At the vdW-DF2 level, Co3Sn2S2 [No. 166] shows a net magnetic moment μ of 0.14 μ_B/atom. Experimentally, it has a saturation moment per atom of 0.12 μB (shandite, single crystal, 5 K, VSM hysteresis loop with fit).